First-principles data

## SrGe2Te3 (Immm)
DFT-PBEsol results
mean atomic volume: 29.6 Å³ per atom

## Mg2Hg2ZnSe5 (R3m)
DFT-HSE06 results
mean atomic volume: 26.9 Å³ per atom

## BaFeNiO5Y (#99)
DFT-r2SCAN results
mean atomic volume: 12.7 Å³ per atom

## Mg2AlSi2 (Immm), -1.6% uniaxial strain along [010]
DFT-HSE06 results
mean atomic volume: 17.9 Å³ per atom

## Fe5PdPt4 (#47)
DFT-PBEsol results
mean atomic volume: 13.4 Å³ per atom

## Ag5Cu2 (#139)
EAM (force field) results
mean atomic volume: 15.8 Å³ per atom

## ordered HfBr2.5Cl0.5 (#38)
r²SCAN+D3(BJ) results
mean atomic volume: 30.0 Å³ per atom

## C6H7NO3 (#11)
rVV10 results
mean atomic volume: 9.1 Å³ per atom
experimental value: volume 9.54 Å³/atom (200 K, diffraction)

## TeO2 (C2/c)
rev-vdW-DF2 results
mean atomic volume: 15.6 Å³ per atom
experimental value: TeO2 (P41212): volume 14.66 Å³/atom (diffraction)

## Au3Cu3Ni2 (#10)
DFT-PBEsol results
mean atomic volume: 13.4 Å³ per atom

## Ag2CdGeSTe3 (#1), P1-ordered, unlike-pair fraction 50%
PET-OMat-S (machine-learned potential) results
mean atomic volume: 30.6 Å³ per atom

## Br5HfIK2 (#107)
r²SCAN+rVV10 results
mean atomic volume: 33.6 Å³ per atom

## GeSe2SnY4 (#10)
LAK results
mean atomic volume: 27.3 Å³ per atom

## SeTe (#1)
DFT-PBEsol results
mean atomic volume: 27.5 Å³ per atom

## Cu6GaSb (Pmm2), at 10 GPa
DFT-r2SCAN results
mean atomic volume: 12.5 Å³ per atom

## LaZn2GaAl (Imm2)
MACE-MPA-0 (machine-learned potential) results
mean atomic volume: 20.1 Å³ per atom

## BaNiPb2 (#63), -0.5% [100] uniaxial strain
DFT-r2SCAN results
mean atomic volume: 28.3 Å³ per atom

## Pb5S2SeTe2 (I4mm)
DFT (LDA) results
mean atomic volume: 29.0 Å³ per atom

## AsGaIn5N5 (#8), (001) biaxial strain, ε = +1%
PET-MAD-S 1.6 (machine-learned potential) results
mean atomic volume: 16.6 Å³ per atom

## NiPdSn4 (#123), +0.75% [001] uniaxial strain
SevenNet-l3i5 (machine-learned potential) results
mean atomic volume: 22.2 Å³ per atom

## NbS8WZr2 (#156)
r²SCAN+D3(BJ) results
mean atomic volume: 20.5 Å³ per atom

## INiO6Rb (#149), external pressure of 4.5 GPa
DFT-r2SCAN results
mean atomic volume: 14.2 Å³ per atom

## Al2As3Ga3N2 (#8)
SevenNet-0 (machine-learned potential) results
mean atomic volume: 18.0 Å³ per atom

## LuAlO3 (R3m)
DFT-PBEsol results
mean atomic volume: 10.0 Å³ per atom

## CoMoTi3V3 (#148)
MACE-MPA-0 (machine-learned potential) results
mean atomic volume: 14.2 Å³ per atom

## beta-tridymite SiO2 (P63/mmc)
PBEsol+D3 results
mean atomic volume: 17.3 Å³ per atom
experimental value: volume 15.23 Å³/atom (diffraction)

## F6Mn2Pb (#162)
DFT-HSE06 results
mean atomic volume: 15.8 Å³ per atom

## Zr2AuZn3 (R-3m)
DFT-r2SCAN results
mean atomic volume: 17.1 Å³ per atom

## Rb2NaTa3O9 (P-3m1)
DFT-r2SCAN results
mean atomic volume: 12.9 Å³ per atom

## K2NaTiOF5 (I4mm)
DFT-PBEsol results
mean atomic volume: 14.4 Å³ per atom

## AlGaSSe2 (#25)
DFT-PBEsol results
mean atomic volume: 27.1 Å³ per atom

## beta-MoSi2, -1.5% [0001] uniaxial strain
DFT-r2SCAN results
mean atomic volume: 13.2 Å³ per atom
experimental value: unstrained MoSi2 (I4/mmm): volume 13.42 Å³/atom (diffraction)